compound, space group, system, theory, theoretical E_g [eV], expt.
Zn3O2S, Imm2, -, HSE06@PBE, 1.59, -
monoclinic NaOH, -, -, HSE06@PBE, 4.86, -
ordered W0.5Mo0.5O3, P21, "(001)-plane biaxial strain: -3%, cell clamped out of plane", r2SCAN, 1.70, -
SnZnO2, P3m1, at 12 GPa, PBEsol, 0.00, -
CuAu-ordered Ga0.5Al0.5As, -, -1.5% isotropic strain within the (001) plane, PBEsol+D3, 0.88, -
ordered Ge0.5Si0.5PCl, Pmm2, -, r²SCAN+D3(BJ), 0.00, -
Bi3SbSe3Te3, Cm, -, HSE06@PBE, 0.84, -
HgB2ZrO6, R-3, -, HSE06@PBE, 3.88, -
In4PSb3, Cm, "+2.4% biaxial strain in the (010) plane, other dimensions held", PBEsol, 0.00, -
GaAlNAs, Pmm2, -, revPBE, 0.00, -
NaBiTi2O6, P4mm, +1.5% isotropic strain within the (001) plane, HSE06, 3.84, "unstrained Bi0.5Na0.5TiO3 (rhombohedral perovskite, R3c): band gap = 3.3 eV"
CuAlTi2O6, R3, -, r²SCAN+D3(BJ), 1.12, -
WMoS4, P-6m2, -, HSE06, 1.33, "WMoS4 (alloy, P63/mmc): band gap = 1.4 eV (photoluminescence at ambient conditions)"
10H-ZnS, P63mc, -0.5% uniaxial strain along [11-20], PBE0@PBE, 4.08, "unstrained ZnS (phase not stated): band gap = 3.68 eV (300 K, direct)"
InTe, P63/mmc, -, HSE06, 0.84, "InTe (P63/mmc): band gap = 2.1 eV (film, 1 layer, scanning tunnelling spectroscopy)"
Cd2AsCl, P3m1, +2% uniaxial strain along [0001], MS2, 0.00, -
K2CuAsCl6, Fm-3m, -, HSE03, 1.22, -
TaW2MoTe8, Pmm2, -, r²SCAN+rVV10, 0.00, -
Ca6MgTl, R-3m, -, rev-vdW-DF2, 0.00, -
HfMoTi2O8, Pmmm, -, vdW-DF-cx, 0.00, -
LaYAl2O6, R32, -1% uniaxial strain along [0001], HSE06@PBE, 6.66, -
orthorhombic tridymite (SiO2), C2221, -, HSE06, 7.31, SiO2 (phase not stated): band gap = 9.0 eV (300 K)
HfSnSi2O8, Immm, -, PBE0@PBE, 5.19, -
Cu2CdSnO4, P-3m1, "ε_[1-100] = -3%, uniaxial", r2SCAN, 0.00, -
ordered Ta0.5Nb0.5NiAl2, Cm, "(001)-plane biaxial strain: +2.25%, cell clamped out of plane", PBEsol, 0.00, -
ordered Sn0.75Ge0.25O2, Cmmm, -, HSE06@PBE, 2.33, -
InGa2P3, P3m1, -, B3LYP, 2.13, -
half-Heusler HfPtGe, -, -, HSEsol, 1.55, -
ordered Hf0.25Ti0.75O2, P2, +0.75% isotropic strain within the (001) plane, PBE, 2.66, -
NbWS2Te2, P3m1, "ε_[11-20] = -1.5%, uniaxial", PBE+D3(BJ), 0.00, -
ordered AlP0.5As0.25Sb0.25, Pmm2, at p = 1.5 GPa, HSE06@PBE, 1.12, -
reidite (SiZrO4), -, at p = 3 GPa, PBEsol, 4.32, SiZrO4 (phase not stated) at ambient pressure: band gap = 6.5 eV